First-principles data

Calculations on CuNiAl3 in P3m1 with PET-OMat-S (machine-learned potential) yield an atomic volume of 14 Å³ per atom. In the lab, TiPtSn (F-43m) shows a volume of 19.48 Å³/atom (diffraction). With PBEsol, we obtain for half-Heusler TiPtSn in F4̄3m an atomic volume of 19 Å³ per atom. In experiments on PbSe (Fm-3m), the volume is 28.67 Å³/atom (298 K, diffraction). With PET-MAD-S 1.6 (machine-learned potential), we obtain for rock-salt PbSe in Fm-3m an atomic volume of 30 Å³ per atom. With PET-OMat-S (machine-learned potential), we obtain for Ti₃Mo₃Al₂ in R32 an atomic volume of 16 Å³ per atom.